PET-MAD-S 1.6 (machine-learned potential) run on Y3Zr3SbAs5 [Cm] finished: bulk modulus = 91 GPa
hybrid DFT (HSE06) run on Cd2Zn2Se3Te [Cm] finished: computed smallest direct gap = 1.698 eV
DD-RSH-CAM run on H₂Mg₂O₃ [P3̄m1, #164] finished: computed smallest direct gap = 8.403 eV
DFT (LDA) run on chalcopyrite AgAlSe2 [I-42d] finished: computed band gap = 1.04 eV [experimental value: band gap 2.55 eV]
hybrid DFT (HSE06) run on NiCuScY [F4̄3m, #216], on the lattice of YScIrNi finished: density of states within about 0.2 eV of the Fermi level = 0.554 states/eV per atom, largest spin moment on one atom = 0.056 μB
hybrid DFT (HSE06) run on PbRuTaLi [F4̄3m, #216] finished: computed band gap = 1.42 eV
PET-MAD-S 1.6 (machine-learned potential) run on Hf2Si2TeSe [P4mm] finished: volume = 20.7 Å³ per atom
hybrid DFT (HSE06) run on Pb₂ZnZr [P4/mmm, #123], at 1.5 GPa finished: lowest optical phonon at the zone centre (negative if imaginary) = 60.13 cm⁻¹
WC run on NbLa₂AsO₈ [I4̄m2, #119] finished: mean electron effective mass = 0.88 electron masses
DFT-PBEsol run on ZnHg₂Be₃S₆ [P3m1, #156] finished: bulk modulus = 75 GPa
DFT (LDA) run on Be₄SeTe₃ [P4̄m2, #115] finished: volume = 20.1 Å³ per atom
DFT-PBEsol run on AgPt₂Ti [I4/mmm, #139] finished: resistivity at 300 K = 9.4 μΩ cm